Calculated properties

| Crystal | Symmetry | Functional | Remark | Result | experimental value |
|---|---|---|---|---|---|
| LiCa4MnOs2O12 | P2_1/c, no. 14 | r2SCAN+U | - | maximum atomic magnetic moment μ_max 3.19 μB; magnetization 0.00 T; lowest energy among non-FM spin configurations, referenced to FM -26 meV per magnetic atom | - |
| LuRuO4 | P2_1/c, no. 14 | DFT (r2SCAN) | - | maximum atomic magnetic moment μ_max 1.36 μB; magnetization 0.00 T; lowest energy among non-FM spin configurations, referenced to FM -165 meV per magnetic atom | - |
| ScNi5 | P6/mmm, no. 191 | DFT (PBE) | - | maximum atomic magnetic moment μ_max 0.39 μB; magnetization 0.22 T; abs(P(E_F)) 33 %; lowest energy among non-FM spin configurations, referenced to FM 6 meV per magnetic atom | - |
| Ba2CoO3 | Cmcm, no. 63 | r2SCAN+U | - | maximum atomic magnetic moment μ_max 2.24 μB; magnetization 0.00 T; lowest energy among non-FM spin configurations, referenced to FM -19 meV per magnetic atom | - |
| K5Ni2F12 | R3m, no. 160 | r2SCAN+U | - | maximum atomic magnetic moment μ_max 2.22 μB; magnetization 0.11 T | - |
| CePtSn | P-62m, no. 189 | DFT (r2SCAN) | the magnetic order is undecided | maximum atomic magnetic moment μ_max 0.99 μB; magnetization 0.18 T; abs(P(E_F)) 33 %; lowest energy among non-FM spin configurations, referenced to FM 1 meV per magnetic atom | CePtSn (Pnma): ordered moment 0.84 μB (for Ce, the root mean square of a modulated moment, at 2 K, by neutron diffraction, on a single crystal) |
| CaEuSi2P4 | I-4, no. 82 | r2SCAN+rVV10 | - | maximum atomic magnetic moment μ_max 6.81 μB; magnetization 0.47 T; lowest energy among non-FM spin configurations, referenced to FM 1 meV per magnetic atom | - |
| Li2Co2GeO5 | P-1, no. 2 | r2SCAN+U | - | maximum atomic magnetic moment μ_max 2.59 μB; magnetization 0.38 T; lowest energy among non-FM spin configurations, referenced to FM -25 meV per magnetic atom | - |
| K2Ca3Cu2O4(CO3)2 | Cmce, no. 64 | DFT (r2SCAN) | - | maximum atomic magnetic moment μ_max 0.48 μB; magnetization 0.00 T; lowest energy among non-FM spin configurations, referenced to FM -53 meV per magnetic atom | - |
| MnC6I2 | P-3m1 | r2SCAN+rVV10 | the magnetic order is undecided | maximum atomic magnetic moment μ_max 4.59 μB; magnetization 0.36 T; abs(P(E_F)) 0.0 %; lowest energy among non-FM spin configurations, referenced to FM 0.0 meV per magnetic atom | - |
| Sr2CuRuO6 | Cm, no. 8 | DFT (r2SCAN) | - | maximum atomic magnetic moment μ_max 1.33 μB; magnetization 0.00 T | - |
| VO(OH)2 | Imm2 | r2SCAN+rVV10 | - | maximum atomic magnetic moment μ_max 0.70 μB; magnetization 0.00 T; lowest energy among non-FM spin configurations, referenced to FM -4 meV per magnetic atom | - |